Computed values

MnTlTe$_2$ in R$\bar{3}$m, No. 166, double counting: fixed, kelvin: 600
functional: PBEsol+DMFT at 600 K with a fixed double counting
share of the density of states projected onto magnetic ions at the poorer gap edge in dynamical mean-field theory (0 if there is no gap or a wide band sets it): 0.0 %

IrLaLiO$_5$ in P$\bar{1}$, No. 2
functional: r2SCAN
magnetization M: 0.00 μB/atom

CrVCl4 in C2/c
functional: r2SCAN+U+rVV10
density ρ: 3.04 g/cm^3

In$_2$Pt$_3$Mg$_3$Nd in Amm2, No. 38
functional: r2SCAN
density ρ: 9.27 g/cm^3
energy above the lowest-energy combination of other phases: 78 meV atom⁻¹
Fermi-level density of states: 0.44 per eV per atom

Be$_5$Pd in F$\bar{4}$3m, No. 216
functional: HSE06
calculated band gap E$_g$: 0.00 eV

VTaTiB$_6$ in P$\bar{6}$m2, No. 187
functional: r2SCAN
bulk modulus: 290 GPa

Pd$_2$CsF$_5$ in Imma, No. 74
functional: r2SCAN
volume: 17.2 A^3/atom
measured: volume = 17.03 Å³/atom (diffraction)

Li2VH4 in Pbam
functional: r2SCAN
volume: 8.3 A^3/atom